DFT results

## Al5N2As2Sb [R3m]
PET-OMAD-S (machine-learned potential) results
stiffness matrix element C44: 23.45 GPa
Poisson's ratio (Voigt–Reuss–Hill average): 0.380
speed of sound (longitudinal, polycrystalline): 5.302 km s⁻¹
polycrystalline transverse sound velocity: 2.330 km s⁻¹
Θ_D (elastic): 298.0 K

## NaMgTeI [P3m1, trigonal]
PET-OMAD-S (machine-learned potential) results
stiffness matrix element C44: 6.41 GPa
Poisson's ratio (Voigt–Reuss–Hill average): 0.315
speed of sound (longitudinal, polycrystalline): 3.016 km s⁻¹
polycrystalline transverse sound velocity: 1.567 km s⁻¹
Θ_D (elastic): 162.6 K

## Ca4Zn [I4/mmm, tetragonal]
PET-OMAD-S (machine-learned potential) results
stiffness matrix element C44: 16.18 GPa
Poisson's ratio (Voigt–Reuss–Hill average): 0.243
speed of sound (longitudinal, polycrystalline): 4.228 km s⁻¹
polycrystalline transverse sound velocity: 2.464 km s⁻¹
Θ_D (elastic): 252.3 K

## Ir2Zn3 [P-3m1, trigonal]
BEEF-vdW results
stiffness matrix element C44: 28.84 GPa
Poisson's ratio (Voigt–Reuss–Hill average): 0.349
speed of sound (longitudinal, polycrystalline): 4.027 km s⁻¹
polycrystalline transverse sound velocity: 1.941 km s⁻¹
Θ_D (elastic): 255.5 K

## NbRh2Cu [P4/mmm, tetragonal]
PET-OMat-S (machine-learned potential) results
stiffness matrix element C44: 100.6 GPa
Poisson's ratio (Voigt–Reuss–Hill average): 0.302
speed of sound (longitudinal, polycrystalline): 5.729 km s⁻¹
polycrystalline transverse sound velocity: 3.051 km s⁻¹
Θ_D (elastic): 417.0 K

## Ga2AlN2As [P3m1, trigonal]
PET-MAD-S 1.6 (machine-learned potential) results
stiffness matrix element C44: 57.22 GPa
Poisson's ratio (Voigt–Reuss–Hill average): 0.306
empirical Vickers hardness estimate: 8.572 GPa
speed of sound (longitudinal, polycrystalline): 6.205 km s⁻¹
polycrystalline transverse sound velocity: 3.281 km s⁻¹
Θ_D (elastic): 451.6 K

## YPd2As2 [P-3m1, trigonal]
PET-OMat-S (machine-learned potential) results
stiffness matrix element C44: 13.11 GPa
Poisson's ratio (Voigt–Reuss–Hill average): 0.394
speed of sound (longitudinal, polycrystalline): 4.030 km s⁻¹
polycrystalline transverse sound velocity: 1.684 km s⁻¹
Θ_D (elastic): 208.6 K

## Mn2P [P4/nmm, tetragonal]
PET-OMat-S (machine-learned potential) results
remark: not the ground state
stiffness matrix element C44: 57.22 GPa
Poisson's ratio (Voigt–Reuss–Hill average): 0.200

## InGdPtGe2 [I-4m2]
PBEsol results
stiffness matrix element C44: -0.70 GPa
maximum local spin moment: 6.931 μB

## ZrCuIn5 [P4/mmm, tetragonal]
PET-MAD-S 1.6 (machine-learned potential) results
stiffness matrix element C44: 13.68 GPa
Poisson's ratio (Voigt–Reuss–Hill average): 0.380
speed of sound (longitudinal, polycrystalline): 3.421 km s⁻¹
polycrystalline transverse sound velocity: 1.503 km s⁻¹
Θ_D (elastic): 180.9 K

## RbFeO3 [R-3m, rhombohedral]
MACE-MPA-0 (machine-learned potential) results
stiffness matrix element C44: 9.95 GPa
highest phonon frequency at q = 0 for the cell used in the calculation: 461.0 1/cm
Poisson's ratio (Voigt–Reuss–Hill average): 0.319
speed of sound (longitudinal, polycrystalline): 4.390 km s⁻¹
polycrystalline transverse sound velocity: 2.265 km s⁻¹
Θ_D (elastic): 294.7 K

## Sr3Ti2ZrO9 [P-3m1, trigonal]
MACE-MPA-0 (machine-learned potential) results
stiffness matrix element C44: 101.7 GPa
Poisson's ratio (Voigt–Reuss–Hill average): 0.253
speed of sound (longitudinal, polycrystalline): 7.566 km s⁻¹
polycrystalline transverse sound velocity: 4.353 km s⁻¹
Θ_D (elastic): 611.0 K

## V2Nb2MoWP6 [R3, rhombohedral]
MACE-MPA-0 (machine-learned potential) results
stiffness matrix element C44: 171.6 GPa
highest phonon frequency at q = 0 for the cell used in the calculation: 366.5 1/cm
excess enthalpy over a mechanical mixture of R3 VNbMoP3 and R3 VNbWP3: -3.221 meV/atom
Poisson's ratio (Voigt–Reuss–Hill average): 0.248
speed of sound (longitudinal, polycrystalline): 7.498 km s⁻¹
polycrystalline transverse sound velocity: 4.339 km s⁻¹

## CoAuIn3 [P3m1]
MACE-MPA-0 (machine-learned potential) results
stiffness matrix element C44: 34.02 GPa
Poisson's ratio (Voigt–Reuss–Hill average): 0.325
speed of sound (longitudinal, polycrystalline): 3.638 km s⁻¹
polycrystalline transverse sound velocity: 1.853 km s⁻¹
Θ_D (elastic): 227.3 K

## InAl5P3N3 [P3m1, trigonal]
PET-MAD-S 1.6 (machine-learned potential) results
stiffness matrix element C44: 46.10 GPa
Poisson's ratio (Voigt–Reuss–Hill average): 0.288
empirical Vickers hardness estimate: 8.196 GPa
speed of sound (longitudinal, polycrystalline): 7.374 km s⁻¹
polycrystalline transverse sound velocity: 4.026 km s⁻¹
Θ_D (elastic): 531.7 K

## ScPd2InGa2 [P-3m1, trigonal]
PET-OMat-S (machine-learned potential) results
stiffness matrix element C44: 10.70 GPa
Poisson's ratio (Voigt–Reuss–Hill average): 0.386
speed of sound (longitudinal, polycrystalline): 3.864 km s⁻¹
polycrystalline transverse sound velocity: 1.666 km s⁻¹
Θ_D (elastic): 214.4 K

## Li2SiN2 [I4/mmm, tetragonal]
PBEsol results
stiffness matrix element C44: -4.57 GPa

## In3PBi2 [P3m1, trigonal]
PBEsol results
stiffness matrix element C44: 14.65 GPa
Poisson's ratio (Voigt–Reuss–Hill average): 0.331
speed of sound (longitudinal, polycrystalline): 3.089 km s⁻¹
polycrystalline transverse sound velocity: 1.554 km s⁻¹
Θ_D (elastic): 161.1 K

## Ta4AuSiC2 [P-6m2, hexagonal]
PET-MAD-S 1.6 (machine-learned potential) results
stiffness matrix element C44: 110.8 GPa
Poisson's ratio (Voigt–Reuss–Hill average): 0.318
speed of sound (longitudinal, polycrystalline): 4.766 km s⁻¹
polycrystalline transverse sound velocity: 2.462 km s⁻¹
Θ_D (elastic): 339.6 K

## MgAl2SiO6 [R-3, rhombohedral]
MACE-MPA-0 (machine-learned potential) results
stiffness matrix element C44: 100.6 GPa
Poisson's ratio (Voigt–Reuss–Hill average): 0.230
speed of sound (longitudinal, polycrystalline): 10.12 km s⁻¹
polycrystalline transverse sound velocity: 5.993 km s⁻¹
Θ_D (elastic): 943.9 K

## TiNbWAl [P4mm, tetragonal]
PET-MAD-S 1.6 (machine-learned potential) results
stiffness matrix element C44: 73.49 GPa
Poisson's ratio (Voigt–Reuss–Hill average): 0.308
speed of sound (longitudinal, polycrystalline): 5.138 km s⁻¹
polycrystalline transverse sound velocity: 2.707 km s⁻¹
Θ_D (elastic): 354.3 K

## Ti2TaSb [P4/mmm, tetragonal]
MACE-MPA-0 (machine-learned potential) results
stiffness matrix element C44: 67.69 GPa
Poisson's ratio (Voigt–Reuss–Hill average): 0.337
speed of sound (longitudinal, polycrystalline): 4.679 km s⁻¹
polycrystalline transverse sound velocity: 2.318 km s⁻¹
Θ_D (elastic): 294.7 K

## alpha-Ga2O3 [R-3c]
r²SCAN results
stiffness matrix element C44: 88.29 GPa
Poisson's ratio (Voigt–Reuss–Hill average): 0.310
speed of sound (longitudinal, polycrystalline): 7.590 km s⁻¹
polycrystalline transverse sound velocity: 3.985 km s⁻¹
Θ_D (elastic): 621.8 K
lab value: Ga2O3 (C2/m): Debye temperature = 562 K (single crystal, from elastic constants measured by resonant ultrasound spectroscopy); Ga2O3 (β, C2/m): Poisson's ratio = 0.295 (Voigt average from measured single-crystal stiffnesses)

## LiHfIrSi [F-43m, cubic]
PBEsol results
stiffness matrix element C44: 109.4 GPa
Poisson's ratio (Voigt–Reuss–Hill average): 0.298
speed of sound (longitudinal, polycrystalline): 4.946 km s⁻¹
polycrystalline transverse sound velocity: 2.653 km s⁻¹
Θ_D (elastic): 362.5 K